First-principles data

crystal	space group	case	functional	remark	highest zone-center phonon [cm⁻¹]	experimental value
AgAuF6	#149	-	DFT (LDA)	without LO-TO splitting	575	-
GaPt5P	#123	uniaxially strained by -4.5% along [110]	DFT-PBEsol	without LO-TO splitting	380	-
Zn3CdSe3Te	#160	-	Stillinger-Weber (force field)	without LO-TO splitting	316	-
AuCuS	Cmcm	-	N12	without LO-TO splitting	355	-
AuAgBr6	R-3	-	DFT (r2SCAN)	without LO-TO splitting	204	-
Os2Se5	#12	-	DFT-PBEsol	without LO-TO splitting	386	-
IrMoV2	#225	-	optB86b-vdW	without LO-TO splitting	223	-
Ti2NbHfN2	#6	-	DFT-PBEsol	without LO-TO splitting	601	-
MgSc2GeO6	P-3m1	+0.8% biaxial strain in the (0001) plane	rigid-ion Morse (force field)	without LO-TO splitting	920	-
AlMo2	#164	-	DFT (LDA)	without LO-TO splitting	310	-
CaTeO4	#13	with the lattice vectors of CaWO4	r2SCAN+D3(BJ)-ATM	without LO-TO splitting	835	-
Ta2CrFe	P4/mmm	-	BEEF-vdW	without LO-TO splitting	294	-
LaAs2O4Br	#123	-	hybrid DFT (HSE06)	without LO-TO splitting	555	-
Ga3Al3P4As2	#156	-	DFT (r2SCAN)	without LO-TO splitting	461	-
TaNbPt2	C2/m	+2.4% biaxial strain in the (001) plane, other dimensions held	DFT (r2SCAN)	without LO-TO splitting	194	-
HgI	Cmme	-	r2SCAN+D3(BJ)	doubtful: it relaxed to a cell whose proportions differ from the given one's by over 8%; without LO-TO splitting	138	HgI (I4/mmm): highest zone-centre phonon = 194 cm⁻¹ (Raman and infrared spectroscopy)
InAuMg	#216	-	SevenNet-l3i5 (machine-learned potential)	without LO-TO splitting	178	-
AlTaZrC	#187	-	DFT-PBEsol	without LO-TO splitting	634	-
beta-WB	#63	ε = +1% along [001], all other strain components zero	hybrid DFT (HSE06)	without LO-TO splitting	644	-
IrTi2	#140	with the lattice vectors of Zr2Ir	GAM	without LO-TO splitting	164	-
Ag4SrBa3Te6	#8	-	DFT-PBEsol	without LO-TO splitting	142	-
Sn2CoAuPd	#156	-	DFT-PBEsol	without LO-TO splitting	218	-
NiHf6Ge2	#189	-	DFT-PBEsol	without LO-TO splitting	224	-
fergusonite NbLaO4	-	uniaxially strained by -1.6% along [001]	DFT-PBEsol	without LO-TO splitting	785	NbLaO4 (C2/c): highest zone-centre phonon = 803 cm⁻¹ (at room temperature, by Raman spectroscopy, on a polycrystal)